DFT results

Crystal & Space group & Functional & Remark & Result & experiment \\
\hline
B1 caesium hydride & - & r2SCAN0 & - & calculated bandgap 4.13 eV & band gap 4.4 eV (at zero pressure) \\
tetragonal zircon bismuth orthovanadate & - & rev-vdW-DF2 & - & E_f -2.10 eV per atom & - \\
VMoO5 & P4/n & AM05 & in its own antiferromagnetic order & magnetic moment 0.00 μ_B/atom & - \\
cubic strontium titanium oxide & - & PBE+D3 & of the electrons alone, at long wavelengths & refractive index 2.50; Δn 0.000 & refractive index 2.2907 (at 1400 nm); SrTiO3 (phase not stated): size of the birefringence 0.0024 (single crystal, fully 18O-substituted, approximate low-temperature maximum, under 1.40 kV/cm along [110], rotating analyzer) \\
stibiocolumbite (NbSbO4) & - & r2SCANh & - & V/N 13.5 A^3/atom & volume 13.47 Å³/atom (diffraction) \\
β-dibarium titanate & - & BEEF-vdW, with its ensemble's spread & - & E_f -3.11 eV per atom & formation enthalpy -2233.4 kJ/mol (monoclinic, 298 K) \\
Ba3V4O13 & C2/c, monoclinic & GGA-PBE & it relaxed far from the starting structure & a-axis length 15.933 Å; cell parameter along the b axis 9.027 Å; unit-cell edge length c 10.387 Å; angle β between lattice vectors a and c 109.80 deg & a = 16.107, b = 8.949, c = 10.171 Å (powder XRD, on the paper's own axes) \\
chalcopyrite copper aluminium disulphide & - & r²SCAN & - & V/N 18.3 A^3/atom & volume 18.57 Å³/atom (diffraction) \\
diphosphorus pentaselenide & P21/c, monoclinic & GGA-PBEsol & - & V/N 25.1 A^3/atom & volume 26.97 Å³/atom (295 K, diffraction) \\
Fe2Mo3O8 & P63mc & r²SCAN & - & V/N 11.0 A^3/atom & volume 11.16 Å³/atom (diffraction) \\
rock-salt YbS & Fm-3m & optB88-vdW & - & rigidity modulus μ of the isotropic aggregate 52.2 GPa; orientation-averaged Young's modulus 113 GPa; orientation-averaged Poisson's ratio 0.0857; elastic constant C11 155 GPa; elastic constant C12 -9.1 GPa; elastic constant C13 -9.1 GPa & - \\
zinc-blende gallium(III) antimonide & F-43m, cubic & r2SCAN0 & without LO-TO splitting & ω_max(Γ) 233 cm⁻¹ & highest zone-centre phonon 226 cm⁻¹ (by Raman scattering, on a bulk sample) \\
cotunnite-type strontium dihydride & - & vdW-DF3-opt2 & - & a-axis length 6.287 Å; cell parameter along the b axis 3.815 Å; unit-cell edge length c 7.253 Å & a = 6.382, b = 3.874, c = 7.322 Å (powder X-ray diffraction, on the paper's own axes) \\
Ba2GdInSe5 & Cmc21 & HSE & - & a-axis length 4.296 Å; cell parameter along the b axis 19.084 Å; unit-cell edge length c 13.437 Å & a = 4.269, b = 18.79, c = 13.269 Å (153 K, diffraction, on the paper's own axes) \\
Ba2V4Te3O18 & C2/c, monoclinic & rev-vdW-DF2 & - & calculated bandgap 2.77 eV & - \\
C15 LaRu2 & Fd-3m, cubic & PBE+D3 & - & a-axis length 7.627 Å & a = 7.704 Å (powder, 293 K, X-ray diffraction) \\
CsGeI3 & R3m & PBE0 & - & calculated bandgap 2.05 eV & band gap 1.63 eV \\
antifluorite dilithium selenide & Fm-3m, cubic & r2SCAN+D4 & - & a-axis length 5.964 Å & a = 6.01 Å (cF12) \\
EuCd2P2 & P-3m1, trigonal & vdW-DF2 & - & a-axis length 4.495 Å; unit-cell edge length c 7.349 Å & a = 4.325, c = 7.177 Å (trigonal CaAl2Si2-type, 298 K, XRD) \\
L12 scandium trialuminide & - & vdW-DF-cx & - & bulk modulus K 90 GPa & bulk modulus 91.5 GPa (L12 ordered cubic, 298 K) \\
1T-platinum disulphide & - & PBE+D3 & without LO-TO splitting & ω_max(Γ) 331 cm⁻¹ & PtS2 (P-3m1): highest zone-centre phonon 343 cm⁻¹ (film, Raman) \\
copper cobalt tin sulphide & I-42m, tetragonal & HSEsol & in its own antiferromagnetic order & magnetic moment 0.00 μ_B/atom & - \\
caesium hydroxide & Cmc21, orthorhombic & r2SCAN+rVV10 & - & E_f -1.47 eV per atom & CsOH (Cmcm): formation enthalpy -97.2 kcal/mol (298 K) \\
brucite MDH & P-3m1, trigonal & HSE & - & calculated smallest valence-to-conduction band separation at the same k-point 6.12 eV & - \\